DFT results

| Crystal | Space group | Case | experiment | Method | Remark | Result |
|---|---|---|---|---|---|---|
| Hf1 Pt4 S10 | C2/m | - | - | rVV10 | - | bulk modulus 45 GPa |
| TaGeSi | P4/mmm | - | - | r²SCAN | - | density of states within about 0.2 eV of the Fermi level 0.253 states/eV per atom; Drude plasma energy (mean over directions) 5.605 eV; Drude plasma energy (in the basal plane) 6.015 eV; Drude plasma energy (along c) 4.678 eV; resistivity times mean free path, ρλ (mean over directions) 13.70 10⁻¹⁶ Ω m²; resistivity times mean free path, ρλ (in the basal plane) 12.17 10⁻¹⁶ Ω m² |
| Pt1 Se6 Sn1 Ti1 | P3m1 | - | - | rev-vdW-DF2 | - | volume 23.7 Å³/atom |
| Al1 Ca1 Cl4 F2 In1 | C2 | - | - | HISS | - | volume 25.3 Å³/atom |
| Ag1 Ba2 O3 | Immm | - | - | HSE | - | density of states within about 0.2 eV of the Fermi level 0.084 states/eV per atom; shear modulus (Hill average) 39.00 GPa; Young's modulus (Hill average) 101.3 GPa; Poisson's ratio (Hill average) 0.299; longitudinal speed of sound in a polycrystal 4.548 km/s; transverse speed of sound in a polycrystal 2.436 km/s |
| ordered In$_{0.25}$Al$_{0.75}$N | Pm | - | - | r²SCAN | - | mean distance from the In site to its 4 nearest neighbours 2.112 Å |
| Ir1 Ru1 | P3m1 | - | - | GGA-PBEsol | - | resistivity from phonons at 300 K (in the basal plane) 6.564 μΩ cm; resistivity from phonons at 300 K (along c) 11.79 μΩ cm; electron-phonon coupling constant λ 0.484; electrons' mean free path at 300 K 6.709 nm |
| Be1 Cl3 Rb1 | Cmc2$_{1}$ | +1.6% strain applied along the [001] axis | - | GGA-PBEsol | without LO-TO splitting | highest zone-center phonon 627 cm-1 |
| AgAl2AsSe2 | I-4m2 | - | - | vdW-DF-C09 | without LO-TO splitting | highest zone-center phonon 399 cm-1 |
| Cr1 Ta3 | P4/mmm | biaxially strained by -1% in the (100) plane | - | PET-OMat-S (machine-learned potential) | without LO-TO splitting | highest zone-center phonon 250 cm-1 |
| LaNiPdAs2 | F222 | - | - | optB88-vdW | - | theoretical band gap 0.00 eV |
| CaC2 | P42/mnm | - | CaC2 (P-1): volume 16.32 Å³/atom (diffraction) | GGA-PBEsol | - | volume 16.8 Å³/atom |